alpha′-gallium sesquisulfide (space group Cc) (+3.6% isotropic strain within the (001) plane) was studied in r²SCAN (remark: doubtful: two programs disagree under PBEsol), where its hole eff. mass (directional harmonic avg.) equals 1.356 mₑ and its energy relative to the unstrained structure equals 10.45 meV atom⁻¹. Within N12, La$_2$CoFeSi$_4$ (space group Amm2) is found to have a mean atomic volume of 17.0 Å^3/atom. Within PET-OMAD-S+D3(BJ) (machine-learned potential), wolframite-type MgWO4 (space group P2/c) (-1.5% uniaxial strain along [010], other dimensions held) is found to have an energy relative to the unstrained structure of 1.739 meV atom⁻¹ and a uniaxial stress (tension positive) of -3.561 GPa. Within MACE-MPA-0 (machine-learned potential), Cu$_3$AlS$_4$ (space group I-42m) (remark: without LO-TO splitting) is found to have a maximum zone-center phonon frequency (no LO-TO splitting) of 390 cm⁻¹. Within r²SCAN, TiV3Sn2Ge2 (space group P3m1) (remark: doubtful) is found to have a magnetization M of 0.02 μ_B/atom. Within PBEsol, Pd$_4$NiCoSn$_2$ (space group Pmmm) is found to have a DOS within ~0.2 eV of E$_F$ of 0.784 states/eV per atom, a spin polarisation of the electronic states near the Fermi level of -73.87 % and a maximum spin magnetic moment on a single atom of 1.090 μ_B. PtTe (space group P6$_3$/mmc) was studied in r²SCAN, where its density equals 12.25 g cm⁻³, its average nearest-neighbor distance equals 2.816 Å, its lattice parameter along the a axis equals 4.240 Å, its unit-cell edge length c equals 5.620 Å and its average of the 8 shortest interatomic distances from the Pt site equals 2.819 Å. Measurements on it find a = 4.111, c = 5.446 Å (diffraction). Within PBEsol, Zr8Ir5RhNi2 (space group Cm) is found to have a mean atomic volume of 17.5 Å^3/atom.